Calculated properties

tetragonal TaNbN (space group P4/nmm) was studied in r2SCAN, where its mass density equals 12.15 g cm⁻³, its average nearest-neighbor distance equals 2.240 angstrom, its length of lattice vector a equals 3.137 angstrom, its c-axis length equals 7.998 angstrom and its first-shell ⟨d⟩ at the Nb site equals 2.247 angstrom.
NaHfPO5 (space group C2/c) was studied in HSE06, where its mass density equals 5.122 g cm⁻³, its average nearest-neighbor distance equals 1.727 angstrom, its length of lattice vector a equals 6.985 angstrom, its unit-cell edge length b equals 8.658 angstrom and its conventional unit-cell parameter β equals 115.8 degrees.
Within r2SCAN, orthorhombic AgCu₂Al₄ (space group Cmmm) is found to have a mass density of 5.369 g cm⁻³, an average nearest-neighbor distance of 2.540 angstrom, a length of lattice vector a of 6.109 angstrom, a unit-cell edge length b of 8.381 angstrom, a c-axis length of 4.143 angstrom and an average nearest-neighbor distance at the 12-coordinate Ag site of 2.737 angstrom.
Within PBEsol, TbRu2CP (space group Cmcm) is found to have a mass density of 9.407 g cm⁻³, an average nearest-neighbor distance of 2.115 angstrom, a length of lattice vector a of 3.743 angstrom, a unit-cell edge length b of 10.93 angstrom, a c-axis length of 6.972 angstrom and an average nearest-neighbor distance at the 4-coordinate Tb site of 2.606 angstrom. As measured, it has a = 3.776 Å (on the paper's own axes).
tetragonal Hf₃Cu (space group P4/mmm) was studied in r2SCAN, where its mass density equals 12.79 g cm⁻³, its average nearest-neighbor distance equals 2.896 angstrom, its length of lattice vector a equals 3.149 angstrom, its c-axis length equals 7.842 angstrom and its average nearest-neighbor distance at the 14-coordinate Hf site equals 3.187 angstrom.
C7H6N4Te (space group P-1) was studied in rVV10, where its mass density equals 2.255 g cm⁻³, its average nearest-neighbor distance equals 1.256 angstrom, its length of lattice vector a equals 3.938 angstrom, its unit-cell edge length b equals 8.116 angstrom, its c-axis length equals 12.86 angstrom and its average nearest-neighbor distance at the 2-coordinate Te site equals 2.073 angstrom.
orthorhombic Sn₃MgO₄ (space group Amm2) was studied in r²SCAN+rVV10, where its mass density equals 5.402 g cm⁻³, its average nearest-neighbor distance equals 2.089 angstrom, its length of lattice vector a equals 3.830 angstrom, its unit-cell edge length b equals 7.486 angstrom, its c-axis length equals 9.530 angstrom and its average nearest-neighbor distance at the 4-coordinate Mg site equals 1.998 angstrom.
tetragonal Pd₅SnGa (space group P4/mmm) was studied in r2SCAN, where its mass density equals 10.54 g cm⁻³, its average nearest-neighbor distance equals 2.603 angstrom, its length of lattice vector a equals 4.064 angstrom, its c-axis length equals 6.871 angstrom and its average nearest-neighbor distance at the 8-coordinate Ga site equals 2.520 angstrom.